DFT results

NbC (space group P63/mmc), at 10 GPa
functional: CHGNet 0.3.0 (machine-learned potential)
cell volume per atom: 11.6 Å³/atom
experiment: NbC (Fm-3m) at ambient pressure: volume = 11.16 Å³/atom (diffraction)

monoclinic ordered Hf0.5Ti0.5O2 (space group Pc, monoclinic), -0.5% uniaxial strain parallel to [100]
functional: MACE-MPA-0+D3(BJ) (machine-learned potential)
cell volume per atom: 10.8 Å³/atom

ZrTi2 (space group I4/mmm)
functional: PET-OMAD-S (machine-learned potential)
cell volume per atom: 18.5 Å³/atom

tetragonal ordered SnS0.5Se0.5 (space group P4/mmm, tetragonal), +1.6% uniaxial strain parallel to [100]
functional: DFT (PBEsol)
cell volume per atom: 25.0 Å³/atom